Computed values

## C10H5Cl2NO2 (space group #2)
r2SCAN with spin–orbit coupling results
r²SCAN bandgap including SOC: 2.96 eV

## Cs2PdC2 (space group #164)
r2SCAN with spin–orbit coupling results
r²SCAN bandgap including SOC: 1.79 eV

## SrCrO4 (space group #63)
r2SCAN with spin–orbit coupling results
r²SCAN bandgap including SOC: 2.78 eV
experiment: SrCrO4 (P21/c): band gap = 2.44 eV (powder, UV-visible diffuse reflectance)

## BaTiS3 (space group #11)
r2SCAN with spin–orbit coupling results
r²SCAN bandgap including SOC: 1.20 eV
experiment: BaTiS3 (hexagonal, P63cm): band gap = 0.3 eV (approximate value)

## BaSnO3 (space group #148)
r2SCAN with spin–orbit coupling results
r²SCAN bandgap including SOC: 3.48 eV
experiment: BaSnO3 (cubic perovskite, Pm-3m): band gap = 3.17 eV (single crystal, 5 K, optical absorption)

## Tl2ScInO6 (space group #146)
r2SCAN with spin–orbit coupling results
r²SCAN bandgap including SOC: 1.26 eV

## Rb2SnSbH (space group P21/m)
r2SCAN with spin–orbit coupling results
r²SCAN bandgap including SOC: 0.68 eV

## Y3In5O12 (space group #230)
r2SCAN with spin–orbit coupling results
r²SCAN bandgap including SOC: 2.50 eV

## MgAs2 (space group #14)
r2SCAN with spin–orbit coupling results
r²SCAN bandgap including SOC: 0.70 eV

## RbK3(NO3)4 (space group #155)
r2SCAN with spin–orbit coupling results
r²SCAN bandgap including SOC: 3.63 eV

## AgSbOS (space group #57)
r2SCAN with spin–orbit coupling results
r²SCAN bandgap including SOC: 1.70 eV

## BiCu5S4 (space group #59)
r2SCAN with spin–orbit coupling results
r²SCAN bandgap including SOC: 0.00 eV

## AgInGeSe4 (space group I-4)
r2SCAN with spin–orbit coupling results
r²SCAN bandgap including SOC: 1.30 eV
experiment: AgInGeSe4 (tetragonal): band gap = 1.58 eV

## CsMgSb (space group #129)
r2SCAN with spin–orbit coupling results
r²SCAN bandgap including SOC: 0.97 eV

## RbLuGeSe3 (space group #11)
r2SCAN with spin–orbit coupling results
r²SCAN bandgap including SOC: 1.22 eV

## Cs4Sn3Br10 (space group I4/mmm)
r2SCAN with spin–orbit coupling results
r²SCAN bandgap including SOC: 0.66 eV

## Tl2TiI4Cl2 (space group C2/m)
r2SCAN with spin–orbit coupling results
r²SCAN bandgap including SOC: 0.96 eV

## KSnS4 (space group #14)
r2SCAN with spin–orbit coupling results
r²SCAN bandgap including SOC: 1.71 eV
experiment: band gap = 2.08 eV (monoclinic)

## PbNb2O6 (space group #146)
r2SCAN with spin–orbit coupling results
r²SCAN bandgap including SOC: 3.15 eV

## CuInCl4 (space group #82)
r2SCAN with spin–orbit coupling results
r²SCAN bandgap including SOC: 1.42 eV

## YAuTe2 (space group #160)
r2SCAN with spin–orbit coupling results
r²SCAN bandgap including SOC: 0.47 eV

## C3H3F3NNaO3S (space group Pnma)
r2SCAN with spin–orbit coupling results
r²SCAN bandgap including SOC: 6.44 eV

## CaPb2SnSe4 (space group #10)
r2SCAN with spin–orbit coupling results
r²SCAN bandgap including SOC: 0.00 eV

## BaHgS2 (space group #26)
r2SCAN with spin–orbit coupling results
r²SCAN bandgap including SOC: 1.45 eV

## Li2Ba2UN4 (space group #12)
r2SCAN with spin–orbit coupling results
r²SCAN bandgap including SOC: 1.22 eV

## AgAlTe2 (space group Pmn21)
r2SCAN with spin–orbit coupling results
r²SCAN bandgap including SOC: 0.37 eV
experiment: AgAlTe2 (chalcopyrite, I-42d): band gap = 2.2 eV

## C12H7FeNO3S3 (space group #4)
r2SCAN with spin–orbit coupling results
r²SCAN bandgap including SOC: 1.04 eV

## C13H13NOS (space group P21)
r2SCAN with spin–orbit coupling results
r²SCAN bandgap including SOC: 3.13 eV

## Cs3BeCl5 (space group I4/mcm)
r2SCAN with spin–orbit coupling results
r²SCAN bandgap including SOC: 6.06 eV

## Cs2MgZnP2 (space group #72)
r2SCAN with spin–orbit coupling results
r²SCAN bandgap including SOC: 1.08 eV

## Na3LiBe2H8 (space group #164)
r2SCAN with spin–orbit coupling results
r²SCAN bandgap including SOC: 5.27 eV

## Sr2Fe(CN)2 (space group #72)
r2SCAN with spin–orbit coupling results
r²SCAN bandgap including SOC: 0.91 eV